Simulation summary

When the cesium iridium sulfide CsIrS₂ [R3m] is calculated with r2SCAN, the V/N is 22.5 Å3/atom.

We ran HSE06 on Na₂SiSe₃ [Cmc2₁] and found that its V/N is 27.9 Å3/atom.

We ran r2SCAN on TiSiC₂ [Pmc2₁] and found that its V/N is 11.5 Å3/atom.

When C₁₄H₂₄N₂NiO₁₅P₄ [C2/c] (under 1 GPa pressure) is calculated with rVV10, the V/N is 9.0 Å3/atom. Experiment gives C14H24N2NiO15P4 (C2/c) at ambient pressure a volume of 9.56 Å³/atom (293 K, diffraction).

We ran SevenNet-0 (machine-learned potential) on Ba2RuMgN [P4/mmm] and found that its V/N is 28.9 Å3/atom.

When the lanthanum silver oxide La₃AgO₆ [P2/m] is calculated with r2SCAN, the V/N is 15.4 Å3/atom.

When intermetallic Cu₂PdAuSn₂ [P4/nmm] is calculated with r2SCAN, the V/N is 17.3 Å3/atom.

When intermetallic CrAg₃ [I4/mmm] is calculated with mBEEF, the V/N is 17.0 Å3/atom.